First-principles data

- Co2NiIrGa4 (space group R-3m): DFT (r2SCAN) elastic constant (C11) 294 GPa, elastic constant (C12) 133 GPa, elastic constant (C13) 117 GPa, elastic constant (C33) 317 GPa, elastic constant (C44) 61.4 GPa, elastic constant (C14) -25.2 GPa
- C22H34Co2N2O20 (space group P-1): r2SCAN+rVV10 elastic constant (C44) 15.0 GPa, elastic constant (C55) 6.8 GPa, elastic constant (C66) 10.4 GPa, elastic constant (C14) -4.5 GPa, elastic constant (C15) 1.5 GPa, elastic constant (C16) 2.2 GPa
- TiPN3 (space group C2/c): DFT (r2SCAN) elastic constant (C11) 414 GPa, elastic constant (C12) 162 GPa, elastic constant (C13) 145 GPa, elastic constant (C22) 336 GPa, elastic constant (C23) 133 GPa, elastic constant (C33) 490 GPa
- AuScY (space group P-62m): DFT (r2SCAN) elastic constant (C11) 107 GPa, elastic constant (C12) 90.6 GPa, elastic constant (C13) 54.3 GPa, elastic constant (C33) 124 GPa, elastic constant (C44) 49.9 GPa
- strontium chromate (space group P21/c): DFT (r2SCAN) elastic constant (C46) -8.8 GPa
- Ag3Au2Zn (space group Cmmm): DFT (r2SCAN) elastic constant (C11) 139 GPa, elastic constant (C12) 121 GPa, elastic constant (C13) 105 GPa, elastic constant (C22) 141 GPa, elastic constant (C23) 101 GPa, elastic constant (C33) 147 GPa
- Co7Ge3 (space group C2/m): DFT (r2SCAN) elastic constant (C44) 57.2 GPa, elastic constant (C55) 76.5 GPa, elastic constant (C66) 95.2 GPa, elastic constant (C15) 31.8 GPa, elastic constant (C25) -14.5 GPa, elastic constant (C35) -11.4 GPa
- Bi4Ca2Sc3 (space group P21/c): r2SCAN+rVV10 elastic constant (C46) 2.4 GPa
- half-Heusler BiCoZr: DFT (r2SCAN) elastic constant (C11) 260 GPa, elastic constant (C12) 66.1 GPa, elastic constant (C44) 56.3 GPa
- ordered CaPtIn0.5Ga1.5 (space group Cm): DFT (r2SCAN) elastic constant (C11) 96.9 GPa, elastic constant (C12) 55.3 GPa, elastic constant (C13) 35.3 GPa, elastic constant (C22) 153 GPa, elastic constant (C23) 83.8 GPa, elastic constant (C33) 100 GPa
- trigonal selenium: r2SCAN+rVV10 elastic constant (C11) 22.8 GPa, elastic constant (C12) 7.9 GPa, elastic constant (C13) 21.2 GPa, elastic constant (C33) 90.3 GPa, elastic constant (C44) 23.0 GPa, elastic constant (C14) 8.8 GPa; vs experiment: C11 18.7 GPa (hexagonal, single crystal, 300 K), C12 6.6 GPa (at room temperature, on a single crystal), C13 26.2 GPa (hexagonal, single crystal, 300 K), C33 74.1 GPa, C44 18.3 GPa (single crystal)
- AgLaRhY (space group F-43m): DFT (r2SCAN) elastic constant (C11) 121 GPa, elastic constant (C12) 62.0 GPa, elastic constant (C44) 10.8 GPa
- PdSe6Ta2 (space group C2/m): r2SCAN+rVV10 elastic constant (C46) -5.6 GPa
- KLiSe (space group P4/nmm): DFT (r2SCAN) elastic constant (C11) 53.4 GPa, elastic constant (C12) 10.6 GPa, elastic constant (C13) 17.4 GPa, elastic constant (C33) 40.8 GPa, elastic constant (C44) 13.5 GPa, elastic constant (C66) 24.1 GPa
- Ag4O5Te (space group I4/m): DFT (r2SCAN) elastic constant (C16) 1.8 GPa
- Ta4Mo3Rh (space group Pmmm): DFT (r2SCAN) elastic constant (C11) 395 GPa, elastic constant (C12) 171 GPa, elastic constant (C13) 170 GPa, elastic constant (C22) 365 GPa, elastic constant (C23) 200 GPa, elastic constant (C33) 365 GPa
- CoNbRhZn (space group F-43m): DFT (r2SCAN) elastic constant (C11) 254 GPa, elastic constant (C12) 174 GPa, elastic constant (C44) 107 GPa
- CuGe2Sr (space group Cmcm): DFT (r2SCAN) elastic constant (C44) 56.3 GPa, elastic constant (C55) 42.2 GPa
- C10H4Br4N2 (space group P-1): r2SCAN+rVV10 elastic constant (C45) -0.1 GPa, elastic constant (C46) 0.6 GPa, elastic constant (C56) -2.0 GPa
- GeHfTa (space group I4/mmm): DFT (r2SCAN) elastic constant (C11) 217 GPa, elastic constant (C12) 175 GPa, elastic constant (C13) 97.8 GPa, elastic constant (C33) 333 GPa, elastic constant (C44) 83.1 GPa, elastic constant (C66) 165 GPa
- B1 lanthanum monotelluride: r2SCAN+rVV10 elastic constant (C11) 155 GPa, elastic constant (C12) 13.8 GPa, elastic constant (C44) 9.2 GPa
- MgMn3Pd4 (space group Fmmm): DFT (r2SCAN) elastic constant (C11) 211 GPa, elastic constant (C12) 118 GPa, elastic constant (C13) 58.0 GPa, elastic constant (C22) 182 GPa, elastic constant (C23) 115 GPa, elastic constant (C33) 213 GPa
- Fe13Ir3 (space group P4/mmm): DFT (r2SCAN) elastic constant (C11) 284 GPa, elastic constant (C12) 167 GPa, elastic constant (C13) 161 GPa, elastic constant (C33) 305 GPa, elastic constant (C44) 122 GPa, elastic constant (C66) 114 GPa
- BiOSbSr4 (space group Cmcm): r2SCAN+rVV10 elastic constant (C44) 25.9 GPa, elastic constant (C55) 36.1 GPa, elastic constant (C66) 26.1 GPa